Benchmark for Hf2Ge (I4/mcm)

Band gap: expt.: 0 eV (metallic, no gap) | calculated: vdW-DF3-opt1 0.00 eV; GGA-PBE 0.00 eV; HSE12+SOC 0.00 eV; r²SCAN+D3(BJ)+SOC 0.00 eV; r²SCAN 0.00 eV; LDA 0.00 eV; GGA-PBEsol 0.00 eV; EV93 0.00 eV; HSE12s+SOC 0.00 eV; HSE12s 0.00 eV; MS0 0.00 eV; TASK 0.00 eV; HISS 0.00 eV; HSE 0.00 eV
Lattice constant c: expt.: 5.361 Å (CuAl2 type); 5.37 Å (CuAl2 type); 5.296 Å (polycrystal, powder X-ray diffraction); 5.291 Å (polycrystal, X-ray powder diffraction) | calculated: GGA-PBEsol 5.249 Å; r²SCAN 5.276 Å; GGA-PBE 5.326 Å
Lattice constant a: expt.: 6.574 Å (CuAl2 type); 6.596 Å (polycrystal, X-ray powder diffraction) | calculated: GGA-PBEsol 6.548 Å; GGA-PBE 6.632 Å; r²SCAN 6.596 Å
Resistivity at 300 K: expt.: 40 μΩ cm (polycrystal, 293 K, four-probe) | calculated: r²SCAN 22.91 μΩ cm; the Boltzmann equation for a metal (on r²SCAN's electron-phonon coupling, with PBEsol's spin-orbit correction) 24 μΩ cm; GGA-PBEsol 21.87 μΩ cm